Calculated properties

Crystal; Space group; Case; Functional; Remark; Cell volume per atom [Å^3/atom]; observed
Mo4Ru2NiAl9; P4mm; -; PET-OMat-S (machine-learned potential); -; 14.8; -
ordered Ge₀.₇₅Si₀.₂₅; #11; ε_biax = -1% in the (001) plane; GFN1-xTB (tight binding); -; 23.4; -
LaErAg2Si2; P-3m1; -; PET-OMat-S (machine-learned potential); -; 21.9; -
Pt₂Nb₃Ti₃; #155; -; revTPSS; -; 16.3; -
Zn₅Hg₂S₅Se₂; #160; ε_biax = -0.8% in the (0001) plane; HSE06; -; 22.3; -
C₁₄H₁₂N₂S₄; #2; -; rVV10; -; 11.0; -
ordered Cd₀.₅Zn₀.₅O; #156; [11̄00] axis strained uniaxially by +1%; MACE-MPA-0 (machine-learned potential); -; 14.6; -
Ag₃Ni₅; #25; -; EAM (force field); -; 13.8; -
CrV2NbN4; C2/m; -; PBEsol; -; 9.0; -
Ru₄Pt₅Rh; #123; -; PBEsol; -; 14.2; -
Nb2O5; P-1; at 4 GPa; rev-vdW-DF2; -; 12.0; Nb2O5 (C2/c) at ambient pressure: volume = 11.91 Å³/atom (diffraction)
Fe5CoPd2Ni2; P4/mmm; +1% biaxial strain in the (001) plane; HSE06; doubtful: it relaxed to a cell whose proportions differ from the given one's by over 8%; 13.1; -
Bi₃SbTe₆; #166; under 6 GPa; GFN1-xTB (tight binding); -; 27.5; -
ordered Ga₀.₂₅In₀.₂₅Al₀.₅N; #12; -; PBEsol; -; 9.7; -
MnSmGe; #129; -; MACE-MPA-0 (machine-learned potential); -; 20.5; -
WZnN₂; #194; -; MACE-MPA-0 (machine-learned potential); doubtful: it relaxed to a cell whose proportions differ from the given one's by over 8%; 10.2; -
SnAl₂SrBa₂Se₉; #164; -; N12; -; 26.1; -
Al₃Sc₂SiGe; #2; P1̄ ordered phase, 100% dissimilar pairs; PBEsol; -; 17.0; -
Heusler SnCuNi₂; -; [110] axis strained uniaxially by +1%; HSE03; -; 13.1; unstrained SnCuNi2 (Fm-3m): volume = 13.05 Å³/atom (diffraction)
Zn₄CuAu; #12; -; BEEF-vdW; -; 15.1; -
TaPd8; I4/mmm; -; r²SCAN; -; 15.0; -
LiBrF₆; #166; -; PBEsol; doubtful; 15.2; -
Ag₃Sr; #62; -; PBEsol; -; 22.6; -
Sc2Ga3; Immm; +0.5% biaxial strain in the (100) plane; PET-OMAD-S (machine-learned potential); -; 18.4; -
Hf3TiP4; P-6m2; P-6m2 order with 50% unlike pairs; r²SCAN; -; 17.3; -
orthorhombic VCaO₃; #62; -; MACE-MPA-0 (machine-learned potential); -; 11.3; -
ScCr4C4; I4/m; -0.5% uniaxial strain along [110]; r²SCAN; -; 10.2; -
Ni₈Sb₂P; #12; -; r²SCAN; -; 12.5; -
B2ClBr5; Pm; -; PET-OMat-S+D3(BJ) (machine-learned potential); -; 30.6; -
Y3AlTe6; R-3; -; PBEsol; -; 31.0; -
ZrMoN₂; #187; -; MS-PBEl; -; 11.0; -
GaPd₅Zr; #123; [001] axis strained uniaxially by +2%; HISS; -; 16.1; -